{"compound": "CsCl-type ruthenium monosilicide", "method": "DFT-r2SCAN", "shear modulus of elasticity [GPa]": 119, "Young modulus [GPa]": 313}
{"compound": "Ba3P2F4", "space_group": "C222_1", "method": "DFT-r2SCAN", "average volume per atom [A^3/atom]": 23.4}
{"compound": "SrSc3As3", "space_group": "C2/m", "method": "DFT-r2SCAN", "average volume per atom [A^3/atom]": 23.8}
{"compound": "Ba3Fe2Sc2Si2O5", "space_group": "I4/mmm", "method": "DFT-r2SCAN", "crystallographic density D_x [g/cm^3]": 5.09, "signed distance to the hull of all other phases (positive above) [meV atom⁻¹]": 62, "E_coh per atom [eV/atom]": 5.65, "DOS(E_F) [per eV per atom]": 0.30}
{"compound": "dibismuth tetroxide (BiO2)", "space_group": "C2/c", "method": "DFT-r2SCAN", "theoretical band-gap energy [eV]": 1.64, "experiment": "band gap = 2.0 eV (powder)"}
{"compound": "Mn2SiTe4", "space_group": "Pccm", "method": "r²SCAN+rVV10", "net magnetization [μ_B/atom]": 0.00}
{"compound": "Li3Mn8Al5", "space_group": "I4/mmm", "method": "DFT-r2SCAN", "theoretical band-gap energy [eV]": 0.00}
{"compound": "Ba2O(O2)", "space_group": "C2/m", "method": "DFT-r2SCAN", "average volume per atom [A^3/atom]": 18.8}
{"compound": "K2MgSn", "space_group": "P63/mmc", "system": "(0001) surface", "method": "DFT-r2SCAN", "surface energy σ [J m-2]": 0.10}
{"compound": "Al2B", "space_group": "P-3m1", "method": "DFT-r2SCAN", "average volume per atom [A^3/atom]": 12.5}
{"compound": "pekovite (SrSi2B2O8)", "method": "DFT-r2SCAN", "ΔH_f [eV/atom]": -2.99}
{"compound": "Y2GaP3", "space_group": "Imm2", "method": "r²SCAN+rVV10", "remark": "the magnetic order is undecided", "maximum local magnetic moment [μ_B]": 0.34, "magnetic polarization J [T]": 0.01, "magnitude of the spin polarisation P at the Fermi energy [%]": 5}
{"compound": "aluminium orthophosphate (AlPO4)", "space_group": "R3c", "method": "DFT-r2SCAN", "average volume per atom [A^3/atom]": 12.1, "experiment": "AlPO4 (P3121): volume = 12.89 Å³/atom (diffraction)"}
{"compound": "Co7Ni", "space_group": "Fm-3m", "system": "double counting: fixed, bands: pbesol, kelvin: 600", "method": "PBEsol+DMFT at 600 K with a fixed double counting, paramagnetic", "paramagnetic DMFT band gap [eV]": 0.0, "effective mass enhancement from dynamical mean-field theory": 2.20, "coefficient of the T-linear electronic heat capacity per formula unit in DMFT [mJ/(mol K²)]": 123.9, "largest long-lived local moment along one axis in paramagnetic DMFT [μ_B]": 0.80, "largest unscreened (instantaneous) local moment along one axis within DMFT [μ_B]": 1.62}
{"compound": "PbSnTe2", "space_group": "Fd-3m", "method": "r²SCAN+rVV10", "net magnetization [μ_B/atom]": 0.00}
{"compound": "GeMoO5", "space_group": "P4/n", "method": "DFT-r2SCAN", "crystallographic density D_x [g/cm^3]": 4.73, "signed distance to the hull of all other phases (positive above) [meV atom⁻¹]": 56, "E_coh per atom [eV/atom]": 5.29}